DFT results

1. cubic Na3SbS4: r²SCAN electronic permittivity 4.37, lowest optical vibration at Γ 54 cm⁻¹, highest vibration at Γ, with the longitudinal shift 399 cm⁻¹, mean frequency of the polar vibrations 64 cm⁻¹
2. Tl2SeO3 [#12]: r²SCAN+rVV10 magnetic moment 0.0 μB/atom
3. Sc3Be8P8 [#164]: GGA-PBEsol resistivity at 300 K of a square wire 8 nm wide 40.8 μΩ cm
4. PdRhO2 [#166]: r²SCAN phonon-limited resistivity at 300 K along the best direction in r2SCAN 9.02 μΩ cm, ratio of the highest to the lowest resistivity by direction in r2SCAN 259.58, phonon-limited resistivity at 77 K by Ziman's formula 2.56 μΩ cm, rise of the phonon-limited resistivity with temperature at 300 K in r2SCAN 0.36 % per K, Drude lifetime of the electrons at 300 K in r2SCAN 31.6 fs, plasma energy in r2SCAN 3.38 eV
5. ThC2 [#152]: GGA-PBEsol volume 15 Å³/atom [experimental value: ThC2 (C2/c): volume 14.69 Å³/atom (diffraction)]
6. SrIr2Ge2 [#139]: GGA-PBEsol phonon-limited resistivity at 300 K along the best direction 11.55 μΩ cm, ratio of the highest to the lowest resistivity by direction 2.19, phonon-limited resistivity at 77 K by Ziman's formula 3.24 μΩ cm, rise of the phonon-limited resistivity with temperature at 300 K 0.35 % per K, Drude lifetime of the electrons at 300 K 17.1 fs, plasma energy in PBEsol 3.98 eV
7. InSiTe3 [#162]: r²SCAN with independent particles and HSE06's gap limiting solar efficiency of a film 50 nm thick 10.2 %
8. Sr2CaAg2O5 [#71]: r²SCAN+rVV10 density 5.85 g/cm³, energy above competing phases 67 meV/atom, cohesive energy 4.63 eV/atom, states at Fermi level 0.23 per eV per atom
9. CaBeAl2B [I4mm]: a learned potential, on a structure that the potential relaxed and DFT didn't volume by a learned potential, on a structure that it relaxed and DFT didn't 14.63 Å³ per atom, formation energy by a learned potential, on a structure that it relaxed and DFT didn't -0.145 eV per atom, energy above rivals by a learned potential, on a structure that it relaxed and DFT didn't 120 meV per atom
10. Pb3(CN2)S2 [#12]: r²SCAN, of the electrons alone, at long wavelengths birefringence 0.473, refractive index 2.930
11. Ti2PbC MAX phase: r²SCAN density 8.39 g/cm³, energy above competing phases -32 meV/atom, cohesive energy 5.62 eV/atom, states at Fermi level 0.52 per eV per atom [experimental value: density 8.55 g/cm³ (theoretical density from lattice parameters)]
12. Hg2SnSe4 [#111]: HSE formation energy -0.3 eV/atom
13. AsPO4 [#9]: HSE computed least direct gap 5.81 eV, density 3.47 g/cm³
14. CaNiZnSi2 [#107]: r²SCAN formation energy -0.4 eV/atom
15. RaSn3 [#194]: r²SCAN magnetic moment 0.0 μB/atom
16. NaSrSb [#62]: r²SCAN+rVV10 magnetic moment 0.0 μB/atom